First-principles data

| crystal | space group | case | lab value | functional | remark | result |
|---|---|---|---|---|---|---|
| Hf2ZrNbO8 | No. 25 | - | - | MACE-MPA-0 (machine-learned potential) | without LO-TO splitting | highest phonon wavenumber at q = 0 (without LO–TO splitting) 672 cm^-1 |
| MoZrSe4 | No. 187 | +2% (0001) biaxial strain, out-of-plane dimension fixed | - | rev-vdW-DF2 | - | frequency of the lowest Γ-point optical mode (negative values denote imaginary frequencies) 19.09 cm^-1 |
| MnFe2Pt | Pmm2 | +1% biaxial strain in the (100) plane | - | DFT (r2SCAN) | - | density of states within about 0.2 eV of the Fermi energy 0.621 states/eV per atom; degree of spin polarisation around EF -53.79 %; highest spin moment of any atom 3.721 μ_B |
| TiSiC2 | No. 160 | +1.5% (0001) biaxial strain, out-of-plane dimension fixed | - | PET-OMat-S+D3(BJ) (machine-learned potential) | without LO-TO splitting | highest phonon wavenumber at q = 0 (without LO–TO splitting) 733 cm^-1 |
| InGaAs2 | No. 156 | - | - | DFT (PBEsol) | - | Voigt–Reuss–Hill shear modulus 31.16 GPa; VRH-averaged elastic modulus E 79.75 GPa; C11 103.0 GPa; C12 41.92 GPa; C13 31.20 GPa; C33 129.5 GPa |
| LaAl3C3 | No. 194 | - | - | PW91 | doubtful: it includes the strain energy of another functional's geometry | ΔEf -0.23 eV/atom |
| YAl3N4 | No. 221 | cell parameters taken from ScAl3N4 | - | GW (G₀W₀@PBE) | - | computed E_gap 2.72 eV |
| Sn2ZrTiO6 | No. 99 | - | - | MACE-MPA-0 (machine-learned potential) | - | frequency of the lowest Γ-point optical mode (negative values denote imaginary frequencies) -38.77 cm^-1 |
| beta-InSe | P63/mmc | at 1 GPa | InSe (P63/mmc) at ambient pressure: band gap = 1.34 eV (single crystal, 17 K, optical absorption edge) | hybrid DFT (HSE06) | - | computed E_gap 1.09 eV |
| InSnO3Br | No. 47 | (001) in-plane biaxial strain of +0.8% | - | DFT (PBEsol) | - | ΔE vs. the undeformed cell 1.698 meV/atom; average in-plane stress (tensile positive) 2.281 GPa |
| Nd2NiSi3 | No. 187 | - | - | DFT (PBEsol) | - | ΔEf -0.72 eV/atom |
| Li2CuTeS3I | Cm | +2% biaxial strain in the (010) plane | - | DFT (PBE) | - | me* 0.41 m0 |
| TaSi7C4Ge4 | No. 156 | - | - | rev-vdW-DF2 | - | atomic volume 14.9 Å^3/atom |
| orthorhombic LaTaO4 | - | +1.5% (001) biaxial strain, out-of-plane dimension fixed | - | DFT (LDA) | - | average nearest-neighbor distance 2.019 angstrom; d_min(La–first shell) 2.357 angstrom; distance from lanthanum to the furthest atom in its first coordination sphere 2.975 angstrom |
| GaS | No. 187 | - | GaS (hexagonal, P63/mmc): band gap = 2.59 eV (indirect) | GW (G₀W₀@PBE) | - | computed E_gap 2.49 eV |
| RhPd | No. 123 | cell parameters taken from CoPd | - | revPBE | - | density of states within about 0.2 eV of the Fermi energy 1.510 states/eV per atom; average electron speed at the Fermi level 3.987 10⁵ m/s |